| formula | space group | case | method | atomic volume [Å³ per atom] | experiment |
|---|---|---|---|---|---|
| sodium chromite (NaCrO2) | C2/m | - | MACE-MPA-0 (machine-learned potential) | 10.9 | - |
| tetradymite-type Sb2SeTe2 | R-3m | - | DFT (LDA) | 28.7 | volume = 30.32 Å³/atom (302 K, diffraction) |
| NaCl-type mercury telluride | - | - | PET-OMAD-S (machine-learned potential) | 27.0 | HgTe (F-43m): volume = 34.01 Å³/atom (diffraction) |
| ruthenium (Ru) | Fm-3m | - | DFT (LDA) | 13.2 | Ru (P63/mmc): volume = 13.55 Å³/atom (diffraction) |
| MoHfC | P3m1 | - | SevenNet-l3i5 (machine-learned potential) | 14.3 | - |
| CoMn2Eu2Si5 | Ibam | - | PBE+U | 16.6 | - |
| platinum silicide (PtSi) | P2_13 | - | PW91 | 15.4 | PtSi (Pnma): volume = 14.95 Å³/atom (diffraction) |
| Ti3Co3Si2Ge | P-6 | - | DFT-PBE | 13.2 | - |
| Zn5SSe4 | R3m | - | WC | 21.7 | - |
| Cu5In3O4 | C2/m | pressure: 5 GPa | MACE-MPA-0 (machine-learned potential) | 15.0 | - |
| Cu2BaO2 | I4_1/amd | ε_biax = -4.5% in the (100) plane | DFT-r2SCAN | 15.8 | unstrained Cu2BaO2 (I41/amd): volume = 16.48 Å³/atom (diffraction) |
| Zr3NbSi4 | Pmmm | - | DFT-r2SCAN | 17.9 | - |